Calculated properties

MgZnO2 in R-3m, +0.75% biaxial strain in the (0001) plane / PET-OMat-S (machine-learned potential) (remark: without LO-TO splitting) / top zone-centre optical mode: 511 1/cm
Li3LaBi2 in P-3m1, +2% biaxial strain in the (0001) plane / r²SCAN+D3(BJ)-ATM (remark: without LO-TO splitting) / top zone-centre optical mode: 334 1/cm
In4NP2As in R3m / PBE (remark: without LO-TO splitting) / top zone-centre optical mode: 468 1/cm
Bi2RuFeO6 in R3 / MACE-MPA-0 (machine-learned potential) (remark: not the ground state; without LO-TO splitting) / top zone-centre optical mode: 394 1/cm
AgLi2Sb in Fm-3m / r2SCAN (remark: doubtful; without LO-TO splitting) / top zone-centre optical mode: 311 1/cm
InGaAs2 in R-3m, on the lattice of InGaTe2 / PBEsol (remark: without LO-TO splitting) / top zone-centre optical mode: 80 1/cm
In2GaNAs2 in Cm / PET-OMat-S (machine-learned potential) (remark: without LO-TO splitting) / top zone-centre optical mode: 531 1/cm
Ga2AlAs2Sb in Imm2, -2.25% uniaxial strain along [100] / LDA (remark: without LO-TO splitting) / top zone-centre optical mode: 371 1/cm
PbFe2TiO6 in R3 / SevenNet-l3i5 (machine-learned potential) (remark: without LO-TO splitting) / top zone-centre optical mode: 628 1/cm
MgCdS2 in P3m1 / PBEsol (remark: without LO-TO splitting) / top zone-centre optical mode: 388 1/cm
NaBiTi2O6 in P4mm / MACE-MPA-0 (machine-learned potential) (remark: doubtful: it relaxed to a cell whose proportions differ from the given one's by over 8%; without LO-TO splitting) / top zone-centre optical mode: 785 1/cm
rocksalt PbTe in Fm-3m / PBE (remark: without LO-TO splitting) / top zone-centre optical mode: 25 1/cm [experiment: highest zone-centre phonon = 18 cm⁻¹ (rock salt, 5 K, optical spectroscopy)]
BiAsSe4 in Cm / PET-OMat-S (machine-learned potential) (remark: without LO-TO splitting) / top zone-centre optical mode: 219 1/cm
C in Fmmm / GFN1-xTB (tight binding) (remark: without LO-TO splitting) / top zone-centre optical mode: 1499 1/cm [experiment: C (Fmmm): highest zone-centre phonon = 1584 cm⁻¹ (nanostructure, Raman)]
Ge3C in Cm / PET-OMAD-S (machine-learned potential) (remark: without LO-TO splitting) / top zone-centre optical mode: 618 1/cm
InB3N3P in Pmm2 / PBE+D3(BJ) (remark: without LO-TO splitting) / top zone-centre optical mode: 1453 1/cm